Calculated properties

| Compound | Symmetry | System | Method | Volume per atom [A^3/atom] | experiment |
|---|---|---|---|---|---|
| O3 Sb2 | No. 164 | at 3 GPa | LDA | 13.6 | O3 Sb2 (Fd-3m) at ambient pressure: volume 17.17 Å³/atom (diffraction) |
| TiTa | Cmmm | - | EAM (force field) | 17.9 | - |
| InGa3N4 | P3m1 | - | PBEsol | 12.3 | - |
| NbMoN2 | P63/mmc | +1.5% biaxial strain in the (0001) plane | PET-OMAD-S (machine-learned potential) | 10.4 | - |
| ordered Hf0.25Zr0.25Ti0.5N | No. 65 | - | PET-OMAD-S (machine-learned potential) | 10.5 | - |
| InGa3O6 | R32 | - | r2SCAN | 10.4 | - |
| ordered Sc0.5In0.5N | No. 166 | - | PET-OMat-S+D3(BJ) (machine-learned potential) | 12.0 | - |
| In3FeO6 | Pc | - | PBE+U | 12.6 | - |